Computed values

Compound & Space group & Case & experiment & Functional & Remark & Result \\
\hline
monoclinic Ag$_2$B$_2$SeTe$_3$ & C2 & +3% equibiaxial strain in (001) & - & PBEsol & without LO-TO splitting & top zone-centre optical mode 530 1/cm \\
tetragonal Ta$_2$Pt & I4/mcm & - & - & r2SCAN & - & electron-phonon resistivity at 300 K 38.1 uOhm cm \\
orthorhombic Ti$_3$NbC$_2$N$_2$ & Pmm2 & - & - & PET-OMat-S (machine-learned potential) & without LO-TO splitting & top zone-centre optical mode 570 1/cm \\
orthorhombic TiNb$_6$Ga & Amm2 & - & - & r2SCAN & - & calculated band gap 0.00 eV \\
orthorhombic In$_4$AuSb$_5$ & Imm2 & at the lattice parameters of In$_4$GaSb$_5$ & - & PBEsol & without LO-TO splitting & top zone-centre optical mode 170 1/cm \\
orthorhombic BaSi2 & Pnma & +1.6% biaxial strain in the (010) plane, other dimensions held & BaSi2 (Pnma): smallest direct gap = 1.39 eV (film, 500 nm, 295 K, direct absorption edge from photocurrent spectrum) & HSE06 & - & calculated direct gap E$_g$,dir 1.563 eV \\
cubic Li$_2$TiTeO$_6$ & Fm$\bar{3}$m & - & - & mBEEF & doubtful & harmonic mean of the directional hole effective masses 1.409 m₀ \\
NaAgLiSb & P63mc & - & - & vdW-DF-cx & - & calculated band gap 0.00 eV \\